Simulation summary

Experimentally, unstrained Ga2Se2Te (I41md) has a volume of 28.26 Å³/atom (diffraction). r2SCANh gives tetragonal Ga2Se2Te (space group I4_1md) (-1.5% biaxial strain in the (110) plane) a mean atomic volume of 28.5 Å³/atom.